Computed values

When BrMnO$_{7}$Pb$_{2}$Si$_{2}$ (P4bm, tetragonal) is calculated with HSE06 hybrid DFT, the Young's modulus calculated with HSE06 is 112 GPa, the shear modulus is 44.5 GPa, the bulk modulus K at the HSE06 level is 75 GPa and the polycrystalline Poisson's ratio is 0.252.

When Al$_{6}$O$_{12}$W (R32, rhombohedral) is calculated with HSE06 hybrid DFT, the Young's modulus calculated with HSE06 is 415 GPa, the modulus of rigidity from HSE06 is 168 GPa and the bulk modulus B is 260 GPa.

We ran HSE06 hybrid DFT on NiO$_{4}$Ta (I4$_{1}$md, tetragonal) and found that its Young's modulus calculated with HSE06 is 250 GPa, its modulus of rigidity from HSE06 is 97 GPa and its bulk modulus B is 196 GPa.

We ran HSE06 hybrid DFT on In5GaAl6O18 (P-31m) and found that its Young's modulus calculated with HSE06 is 266 GPa, its modulus of rigidity from HSE06 is 103 GPa and its bulk modulus B is 212 GPa.

We ran HSE06 hybrid DFT on T′-La2CuO4 (I4/mmm) and found that its Young's modulus calculated with HSE06 is 171 GPa, its modulus of rigidity from HSE06 is 66 GPa and its bulk modulus B is 139 GPa. In the lab, La2CuO4 (Cmce) shows a Young's modulus of 152 GPa (ceramic, corrected to zero porosity) and a shear modulus of 63 GPa (ceramic, corrected to zero porosity). In the lab, La2CuO4 (orthorhombic, Cmce) shows a bulk modulus of 135 GPa (powder, neutron diffraction).

When Al$_{2}$MnO$_{5}$ (Cc, monoclinic) is calculated with HSE06 hybrid DFT, the Young's modulus calculated with HSE06 is 347 GPa, the modulus of rigidity from HSE06 is 139 GPa, the bulk modulus K at the HSE06 level is 231 GPa and the modulus of elasticity in the stiffest direction is 401 GPa.

When ilmenite-type O$_{3}$SiZn (R$\bar{3}$, rhombohedral) is calculated with HSE06 hybrid DFT, the Young's modulus calculated with HSE06 is 207 GPa, the modulus of rigidity from HSE06 is 78 GPa and the bulk modulus B is 210 GPa. In the lab, it shows a bulk modulus of 216 GPa (powder, static compression to 12 GPa).

We ran HSE06 hybrid DFT on Mn$_{2}$O$_{6}$Ti (P4$_{2}$/mnm, tetragonal) and found that its Young's modulus calculated with HSE06 is 342 GPa, its modulus of rigidity from HSE06 is 134 GPa, its bulk modulus K at the HSE06 level is 253 GPa and its E/ρ is 69.4 GPa cm³/g.

When Al2SiO5 (Cmcm) is calculated with HSE06 hybrid DFT, the Young's modulus calculated with HSE06 is 329 GPa, the modulus of rigidity from HSE06 is 130 GPa, the bulk modulus K at the HSE06 level is 239 GPa and the modulus of elasticity in the stiffest direction is 451 GPa. As measured, Al2SiO5 (sillimanite, Pnma) has a Young's modulus of 236 GPa (single crystal, isotropic average), a shear modulus of 92.86 GPa (single crystal, 298 K, Hill average from single-crystal elastic constants, Brillouin scattering) and a bulk modulus of 171 GPa (with K' = 4).

We ran HSE06 hybrid DFT on Al$_{4}$GeO$_{8}$ (P$\bar{4}$m2, tetragonal) and found that its Young's modulus calculated with HSE06 is 322 GPa, its modulus of rigidity from HSE06 is 130 GPa and its bulk modulus B is 206 GPa.

When MnTi2O6 (I41/amd) is calculated with HSE06 hybrid DFT, the Young's modulus calculated with HSE06 is 184 GPa, the modulus of rigidity from HSE06 is 68 GPa, the bulk modulus K at the HSE06 level is 205 GPa and the E/ρ is 44.1 GPa cm³/g.

When BBa$_{2}$Be$_{2}$C$_{6}$CsO$_{18}$ (I$\bar{4}$2d, tetragonal) is calculated with HSE06 hybrid DFT, the Young's modulus calculated with HSE06 is 59 GPa, the shear modulus is 23 GPa, the bulk modulus B is 47 GPa, the minimum single-crystal shear modulus G$_{min}$ is 10.6 GPa and the fraction of the volume contraction along the least compressible direction is 0.30 %.

We ran HSE06 hybrid DFT on CsRaLaMoO6 (F-43m) and found that its Young's modulus calculated with HSE06 is 77 GPa, its modulus of rigidity from HSE06 is 28 GPa and its bulk modulus B is 105 GPa.

When Lu2Cr7N9 (P-3m1) is calculated with HSE06 hybrid DFT, the Young's modulus calculated with HSE06 is 455 GPa, the shear modulus is 190.6 GPa and the bulk modulus K at the HSE06 level is 249 GPa.

We ran HSE06 hybrid DFT on AlBaO$_{6}$SrTa (F$\bar{4}$3m, cubic) and found that its Young's modulus calculated with HSE06 is 277 GPa, its modulus of rigidity from HSE06 is 111 GPa and its bulk modulus B is 182 GPa.

We ran HSE06 hybrid DFT on Cu$_{3}$GeO$_{4}$ (C2/m, monoclinic) and found that its Young's modulus calculated with HSE06 is 133 GPa, its modulus of rigidity from HSE06 is 50 GPa and its bulk modulus B is 131 GPa.

When alpha-PbO2-type GeO$_{2}$ is calculated with HSE06 hybrid DFT, the Young's modulus calculated with HSE06 is 378 GPa, the modulus of rigidity from HSE06 is 149 GPa and the bulk modulus B is 267 GPa. In experiments on it, the bulk modulus is 256 GPa (powder, diamond-anvil X-ray diffraction). In experiments on GeO2 (amorphous), the Young's modulus is 43.1 GPa. In experiments on GeO2 (rutile structure, P42/mnm), the shear modulus is 150.8 GPa (298 K, isotropic average).

When Al$_{6}$O$_{16}$TaV$_{3}$ (P$\bar{1}$, triclinic) is calculated with HSE06 hybrid DFT, the Young's modulus calculated with HSE06 is 240 GPa, the modulus of rigidity from HSE06 is 94 GPa and the bulk modulus B is 181 GPa.

When BO$_{4}$Re (I4$_{1}$/amd, tetragonal) is calculated with HSE06 hybrid DFT, the Young's modulus calculated with HSE06 is 316 GPa, the modulus of rigidity from HSE06 is 120 GPa and the bulk modulus B is 282 GPa.

When AsGaMnO$_{8}$V (P1, triclinic) is calculated with HSE06 hybrid DFT, the Young's modulus calculated with HSE06 is 34 GPa, the shear modulus is 16 GPa, the bulk modulus K at the HSE06 level is 13 GPa and the polycrystalline Poisson's ratio is 0.074.

When Al$_{2}$La$_{2}$O$_{9}$SrV (I4/mmm, tetragonal) is calculated with HSE06 hybrid DFT, the Young's modulus calculated with HSE06 is 327 GPa, the modulus of rigidity from HSE06 is 132 GPa and the bulk modulus B is 206 GPa.

When ClCuO$_{7}$Pb$_{2}$Si$_{2}$ (P4bm, tetragonal) is calculated with HSE06 hybrid DFT, the Young's modulus calculated with HSE06 is 105 GPa, the shear modulus is 41.5 GPa, the bulk modulus K at the HSE06 level is 75 GPa and the polycrystalline Poisson's ratio is 0.267.

When Ac$_{4}$F$_{10}$Hf$_{4}$Ni$_{5}$Sb$_{2}$Sn$_{3}$ (P3m1, trigonal) is calculated with HSE06 hybrid DFT, the Young's modulus calculated with HSE06 is 133 GPa, the modulus of rigidity from HSE06 is 51 GPa, the bulk modulus K at the HSE06 level is 111 GPa and the acoustic impedance is 40.5 MRayl.

We ran HSE06 hybrid DFT on Ag$_{2}$F$_{4}$Ni (Pbam, orthorhombic) and found that its Young's modulus calculated with HSE06 is 39 GPa, its modulus of rigidity from HSE06 is 14 GPa, its bulk modulus K at the HSE06 level is 67 GPa and its acoustic impedance is 22.6 MRayl.